Calculated properties

r2SCAN meta-GGA predicts that SrGeC3 (P6/mmm, No. 191) has a cell volume per atom of 15 Å3/atom.
HSE06 hybrid DFT gives CdNaP (P63/mmc, No. 194) a theoretical energy band gap of 1.1 eV.
r2SCAN meta-GGA gives NaSCN (sodium rhodanide) (Pmn21, No. 31) a largest squared coupling factor of the longitudinal thickness mode of 1.8 %, a highest longitudinal piezoelectric charge constant of 6.2 pC/N, a maximum longitudinal piezoelectric constant e_33 of 0.18 C m⁻², a maximum e31,f of 0.18 C m⁻², a maximum piezoelectric voltage constant g_33 of 130.4 mV m/N and a highest thin-film figure of merit for energy harvesting (e31,f²/ε) of 0.7 GPa.
r2SCAN+rVV10 gives SnGaLiS4 (I-4, No. 82) a volumetric mass density of 3.40 g/cc, a formation energy ΔE_cp relative to the most competing phases of 46 meV/atom and a cohesive energy of the solid of 3.78 eV/atom.
DFT (PBEsol) predicts that LuB2C2 (P4/mbm, No. 127) has a full-QHA α_V/3 at 300 K (PBEsol) of 6.9 ×10⁻⁶ K⁻¹ and a PBEsol percentage of the other modes' thermal expansion cancelled at 300 K by phonons that stiffen on expansion of 0.0 %.
DD-r2SCANH with spin-orbit coupling gives Li6WN4 (lithium nitridotungstate) (P42/nmc, No. 137) an excess of the smallest direct bandgap over the fundamental bandgap at the DD-r2SCANH level of 0.04 eV.
HSE06 hybrid DFT gives MnCuCsTe2 (I-4m2, No. 119) a theoretical minimum vertical gap between the valence and conduction bands of 2.52 eV.
r2SCAN meta-GGA predicts that SnCd2K2Sb (P4mm, No. 99) has a cell volume per atom of 32 Å3/atom.
r2SCAN+rVV10 predicts that NbCs2OCl5 (I4mm, No. 107) has a largest Brillouin scattering figure of merit n⁷p²/ρv of 585.5 10⁻⁹ m² s/kg, an orientation-averaged dn/dp of 48.44 10⁻³ per GPa, a maximum stress-optic coefficient of 23.4 per TPa and a maximum acousto-optic figure of merit M_2 for longitudinal waves of 64.05 10⁻¹⁵ s³/kg.
r2SCAN+rVV10 predicts that Sc2PbS4 (Pnma, No. 62) has a cell volume per atom of 21 Å3/atom. In the lab, it shows a volume of 21.40 Å³/atom (diffraction).
r2SCAN+rVV10 predicts that PdRaAs2 (Cmcm, No. 63) has a volumetric mass density of 8.23 g/cc, a formation energy ΔE_cp relative to the most competing phases of -7 meV/atom, a cohesive energy of the solid of 3.90 eV/atom and a N(E_F) of 0.30 per eV per atom.
r2SCAN meta-GGA gives IrLa2Ge2 (C2/m, No. 12) a ΔE_f of -0.9 eV/atom.